Formula	Symmetry	Case	Theory	Remark	Result	experiment
tungsten molybdenum sulfide (W3MoS8)	Imm2	-2% biaxial strain in the (010) plane	GFN1-xTB (tight binding)	-	calculated band gap 1.63 eV	Mo0.25W0.75S2 (alloy, P63/mmc): optical gap 1.9 eV (1 layer, reflectance contrast at room temperature)
PtNi3GeSi3	Pm	+3% uniaxial strain along [001]	GGA-PBE	-	longest distance from Ge to its first shell of neighbours 2.535 Å; mean transverse strain -0.973 %	-
In5P4As	R3m	+1.5% biaxial strain in the (0001) plane	GGA-PBE	-	energy relative to the unstrained cell 4.503 meV/atom; mean in-plane stress, positive in tension 1.738 GPa	-
Al2PAs	P-4m2	-	GFN1-xTB (tight binding)	-	bulk modulus 69 GPa	-
LaB2	P6/mmm	-	GGA-PBEsol	-	lowest optical phonon at the zone centre (negative if imaginary) 283.2 cm⁻¹	-
Hf2N2Te	P-3m1	-	r²SCAN	-	density of states within about 0.2 eV of the Fermi level 0.094 states/eV per atom; shear modulus (Hill average) 78.66 GPa; Young's modulus (Hill average) 201.4 GPa; elastic constant C11 265.4 GPa; elastic constant C12 129.9 GPa; elastic constant C13 85.13 GPa	-
AlB5As6	Amm2	-	DFT-LDA	-	volume 18.7 Å³ per atom	-
PbSiP2	R3m	-	PET-OMAD-S+D3(BJ) (machine-learned potential)	without LO-TO splitting	highest zone-center phonon 521 cm⁻¹	-
Sn3Si5	P3m1	-	r²SCAN+rVV10	-	density of states within about 0.2 eV of the Fermi level 0.051 states/eV per atom	-
copper gallium diselenide	P4/mmm	-	MACE-MPA-0 (machine-learned potential)	-	energy relative to the I-42d structure 262.4 meV/atom	-
Mg2CdZnO4	P4mm	-0.8% uniaxial strain along [110]	PBE0@PBE	-	calculated smallest direct gap 4.337 eV	-
hafnium ruthenium silicide (HfRuSi)	F-43m	-	MACE-MPA-0 (machine-learned potential)	-	bulk modulus 148 GPa	-
ilmenite-type ZnTiO3	R-3	-	GGA-PBEsol	-	volume 10.3 Å³ per atom	-
tin disulfide	-	2D sheet	HSE	-	ionization energy 7.42 eV	-
L21 Ru2FeSi	-	-	DFT-LDA	-	formation energy -0.31 eV per atom	-
V2S2SeTe	P3m1	on the lattice of Sn2S2SeTe	DFT-LDA	-	magnetic moment 0.38 μB per atom	-